## orthorhombic HfSrO$_3$ (Pnma)
G0W0 from r2SCAN results
least direct gap by G0W0 from r2SCAN: 6.56 eV
excess of the least direct gap over the band gap by G0W0 from r2SCAN: 0.04 eV
lab value: HfSrO3 (Pnma): band gap = 6.1 eV (film, spectroscopic ellipsometry)

## GeSi$_9$ (I$\bar{4}$), start: r²SCAN
G0W0 from r2SCAN results
least direct gap by G0W0 from r2SCAN: 1.96 eV
excess of the least direct gap over the band gap by G0W0 from r2SCAN: 0.70 eV

## BSe (R$\bar{3}$m), start: r²SCAN
G0W0 from r2SCAN results
least direct gap by G0W0 from r2SCAN: 4.33 eV
excess of the least direct gap over the band gap by G0W0 from r2SCAN: 1.29 eV

## SiS$_2$O$_8$ (Pnnm), start: r²SCAN
G0W0 from r2SCAN results
least direct gap by G0W0 from r2SCAN: 8.27 eV
excess of the least direct gap over the band gap by G0W0 from r2SCAN: 0.00 eV

## Na$_2$CsP$_{11}$ (R32), start: r²SCAN
G0W0 from r2SCAN results
least direct gap by G0W0 from r2SCAN: 3.38 eV
excess of the least direct gap over the band gap by G0W0 from r2SCAN: 0.19 eV

## Be$_3$K$_4$O$_5$ (C2/c)
G0W0 from r2SCAN results
least direct gap by G0W0 from r2SCAN: 6.26 eV
excess of the least direct gap over the band gap by G0W0 from r2SCAN: 0.04 eV

## AlCa$_2$LiAs$_2$Se (P2/m), start: r²SCAN
G0W0 from r2SCAN results
least direct gap by G0W0 from r2SCAN: 2.13 eV
excess of the least direct gap over the band gap by G0W0 from r2SCAN: 0.00 eV

## BN (P6$_3$mc), start: r²SCAN
G0W0 from r2SCAN results
least direct gap by G0W0 from r2SCAN: 9.98 eV
excess of the least direct gap over the band gap by G0W0 from r2SCAN: 2.21 eV
lab value: BN (hexagonal (layered), P63/mmc): smallest direct gap = 6.42 eV (film, 300 K, photocurrent excitation spectroscopy)

## WLi$_2$O$_4$ (Fd$\bar{3}$m)
G0W0 from r2SCAN results
least direct gap by G0W0 from r2SCAN: 7.62 eV
excess of the least direct gap over the band gap by G0W0 from r2SCAN: 0.00 eV

## tolovkite (IrSbS), start: r²SCAN
G0W0 from r2SCAN results
least direct gap by G0W0 from r2SCAN: 2.18 eV
excess of the least direct gap over the band gap by G0W0 from r2SCAN: 0.17 eV

## TaO2F (Imma)
G0W0 from r2SCAN results
least direct gap by G0W0 from r2SCAN: 5.04 eV
excess of the least direct gap over the band gap by G0W0 from r2SCAN: 0.00 eV
lab value: TaO2F (Pm-3m): optical gap = 4.1 eV (powder, diffuse reflectance)

## Hg$_2$SO$_4$ (P2/c)
G0W0 from r2SCAN results
least direct gap by G0W0 from r2SCAN: 5.02 eV
excess of the least direct gap over the band gap by G0W0 from r2SCAN: 0.97 eV

## YRbS$_2$ (R$\bar{3}$m), start: r²SCAN
G0W0 from r2SCAN results
least direct gap by G0W0 from r2SCAN: 4.81 eV
excess of the least direct gap over the band gap by G0W0 from r2SCAN: 0.70 eV

## corundum-type Ta$_2$Mg$_4$O$_9$ (P$\bar{3}$c1), start: r²SCAN
G0W0 from r2SCAN results
least direct gap by G0W0 from r2SCAN: 6.94 eV
excess of the least direct gap over the band gap by G0W0 from r2SCAN: 0.00 eV

## Lu$_2$O$_2$CN$_2$ (P$\bar{3}$m1)
G0W0 from r2SCAN results
least direct gap by G0W0 from r2SCAN: 5.92 eV
excess of the least direct gap over the band gap by G0W0 from r2SCAN: 0.00 eV

## HfAs$_2$O$_5$ (Pbcn), start: r²SCAN
G0W0 from r2SCAN results
least direct gap by G0W0 from r2SCAN: 4.94 eV
excess of the least direct gap over the band gap by G0W0 from r2SCAN: 0.02 eV